Calculated properties

According to LDA+U, Cr2OTeI2 (Pmm2) has a magnetic moment of 1.08 μB/atom.
According to PBE, MnCrB$_{8}$ (C2/m) has a magnetic moment of 0.06 μB/atom.
According to Buckingham (force field), anatase TiO$_{2}$ (I4$_{1}$/amd) (+2% (001) biaxial strain) has a volume of 11.6 Å³/atom. Experiment gives unstrained TiO2 (I41/amd) a volume of 11.36 Å³/atom (diffraction).
At the MACE-MPA-0 (machine-learned potential) level, Fe3Rh2Co3Ga2 (P4mm) shows a lowest optical phonon at the zone centre (negative if imaginary) of 77.22 cm⁻¹.
According to PBE, Co (Fm-3m) has a density of states within about 0.2 eV of the Fermi level of 1.126 states/eV per atom, a mean Fermi velocity of 3.829 10⁵ m/s, a spin polarisation near the Fermi level of -73.61 % and a largest spin moment on one atom of 1.694 μB. Experiment gives Co (cubic close-packed (fcc), nanocrystalline, Fm-3m) an ordered moment of 1.8 μB (film, 21.6 nm, for Co, 300 K, SQUID magnetometry).
According to rev-vdW-DF2, Ga$_{2}$SeS (P3m1) (4.5 GPa) has an electron effective mass of 0.34 m_e.
At the PBEsol level, eta-InCu$_{2}$ shows a formation energy of 0.05 eV/atom. Experiment gives InCu2 (P63/mmc) a formation enthalpy of -24 kJ/mol (η).
According to PBEsol, PtPdS$_{2}$ (Pmmm) (Pmmm chemical order, 67% hetero-pairs) (remark: doubtful: it includes the strain energy of another functional's geometry) has an energy relative to the Pmm2 order of 0.465 meV/atom.
At the PBE level, GeSc$_{2}$S$_{4}$ (I-4m2) (remark: doubtful: it includes the strain energy of another functional's geometry) shows a formation energy of -1.40 eV/atom.
At the PBEsol+D3 level, trigonal Te (biaxially strained by +1.5% in the (0001) plane, cell otherwise fixed) (remark: without LO-TO splitting) shows a highest zone-center phonon of 129 cm-1. Experimentally, unstrained Te (crystalline tellurium (helical chains), P3121) has a highest zone-centre phonon of 144 cm⁻¹ (Raman spectroscopy).
According to PBE, TiW$_{2}$Ta (Pmmm) (cell parameters taken from TaW$_{2}$Mo) has a density of states within about 0.2 eV of the Fermi level of 1.230 states/eV per atom and a mean Fermi velocity of 4.439 10⁵ m/s.
According to PET-MAD-S 1.6 (machine-learned potential), ZrMoCN (P3m1) (remark: without LO-TO splitting) has a highest zone-center phonon of 625 cm-1.
At the GW (G₀W₀@LDA) level, 2H-AlP (1.5 GPa) shows a computed smallest direct gap of 3.301 eV. Experiment gives AlP (F-43m) at ambient pressure a smallest direct gap of 3.62 eV (experimental value from Madelung's handbook).
According to GLLB-SC, Sc2GaN3 (C2/m) has a hole mass (harmonic mean over directions) of 0.660 m_e.
At the PBE level, In$_{2}$NAs (R3m) (+1% (11-20) biaxial strain) shows a lattice constant c of 20.21 Å, a density of 5.869 g/cm³, a mean distance to the nearest neighbour of 2.327 Å, a shortest distance from In to its first shell of neighbours of 2.194 Å, a longest distance from In to its first shell of neighbours of 2.363 Å and a strain normal to the (11-20) plane of -0.911 %.
According to LDA, NbTa$_{2}$N$_{3}$ (P-6) (biaxially strained by +2% in the (10-10) plane, cell otherwise fixed) (remark: doubtful: the average over energy may be far from the value at the Fermi level itself, and can even change the other way) has a density of states within about 0.2 eV of the Fermi level of 0.118 states/eV per atom.